Compound & Space group & Case & Functional & Remark & Result & experiment \\
\hline
Sc2BiLuO6 & R32, No. 155 & - & PW91 & - & hole mass (harmonic mean over directions) 3.065 m_e & - \\
Al3CuPr & I4mm, No. 107 & under +2.25% shear between [110] and [001] & DFT-PBEsol & - & density of states within about 0.2 eV of the Fermi level 1.761 states/eV per atom; spin polarisation near the Fermi level 82.24 %; largest spin moment on one atom 1.931 μB; energy relative to the unstrained cell -0.170 meV/atom; shear stress 1.421 GPa & - \\
InYSc2O6 & R3, No. 146 & - & DFT (LDA) & - & volume 12.1 Å³ per atom & - \\
SrPSe3 & P21/c, No. 14 & (001) biaxial strain, ε = +0.75% & DFT-PBE & - & longest distance from Sr to its first shell of neighbours 3.375 Å; strain normal to the (001) plane -0.707 % & - \\
Zn3SeTe2 & P3m1, No. 156 & - & Stillinger-Weber (force field) & without LO-TO splitting & highest zone-center phonon frequency 315 cm⁻¹ & - \\
Na6GeS & P-6m2, No. 187 & - & PET-OMat-S (machine-learned potential) & - & volume 26.0 Å³ per atom & - \\
PbMgO2 & P4/nmm, No. 129 & - & DFT-PBE & doubtful: it includes the strain energy of another functional's geometry & formation energy -1.56 eV per atom & - \\
AuNiO2 & P63/mmc & - & DFT-PBEsol & - & net magnetic moment 0.17 μB per atom & - \\
ordered Ta0.25Nb0.75N & Pmm2, No. 25 & (001) in-plane biaxial strain of -1.5%, no out-of-plane cell relaxation & DFT-PBEsol & - & mean distance to the nearest neighbour 2.167 Å; shortest distance from Nb to its first shell of neighbours 2.165 Å; longest distance from Nb to its first shell of neighbours 2.183 Å & - \\
monoclinic hafnium(IV) oxide & - & - & HSE06@PBE & - & theoretical band gap 5.86 eV & band gap 5.7 eV (monoclinic) \\
FeCl2 & R-3m & +0.75% biaxial strain in the (0001) plane & rev-vdW-DF2 & - & theoretical band gap 0.00 eV & - \\
Zr3SrBa2O9 & Pmm2, No. 25 & - & rigid-ion Morse (force field) & doubtful & lowest optical phonon at the zone centre (negative if imaginary) 69.79 cm⁻¹ & - \\
strontium lanthanum gallate & I4mm, No. 107 & (110) biaxial strain, ε = +1.5% & vdW-DF-cx & - & energy relative to the unstrained cell 5.237 meV/atom; mean in-plane stress, positive in tension 4.050 GPa & - \\
α-plumbous oxide & P4/nmm, No. 129 & - & DFT-HSE06 & - & theoretical band gap 1.92 eV & band gap 1.8 eV (tetragonal alpha-PbO (litharge), single crystal, reflectivity) \\
Ti6HfN7 & I4/mmm, No. 139 & (001) biaxial strain, ε = -1% & DFT-PBEsol & - & volume 9.5 Å³ per atom & - \\
HfSSe & - & 2D sheet & DFT-HSE06 & - & ionization potential 6.21 eV & - \\
Ni3Pt3Pd2 & Pmmm, No. 47 & in the Fe2Pt3Ni3 lattice & DFT-PBEsol & - & density of states within about 0.2 eV of the Fermi level 1.577 states/eV per atom; spin polarisation near the Fermi level -40.46 %; largest spin moment on one atom 0.734 μB & - \\
double perovskite InCuCs2Br6 & - & - & PBE+D3 & - & volume 32.4 Å³ per atom & - \\
HfZrWC & P-6m2 & -2% uniaxial strain along [0001] & TPSS & - & density of states within about 0.2 eV of the Fermi level 0.870 states/eV per atom & - \\
WCdZn2O6 & Imm2, No. 44 & - & HSE06@PBE & - & theoretical smallest direct gap 3.010 eV & - \\
MgPb & Pmma & -1% uniaxial strain along [010] & PET-OMat-S (machine-learned potential) & - & volume 26.4 Å³ per atom & - \\
PbFCl & P63/mmc, No. 194 & +1% strain applied along the [0001] axis & DFT-PBEsol & doubtful & mean electron effective mass 0.58 electron masses & - \\
SnPbF2Br2 & P4mm, No. 99 & in the PbSnF2Cl2 lattice & DFT-r2SCAN & - & hole mass (harmonic mean over directions) 1.209 m_e & - \\
germanium(II) selenide & - & 2D sheet, -1.5% equibiaxial in-plane strain & HSE06@PBE & - & ionization potential 4.07 eV & - \\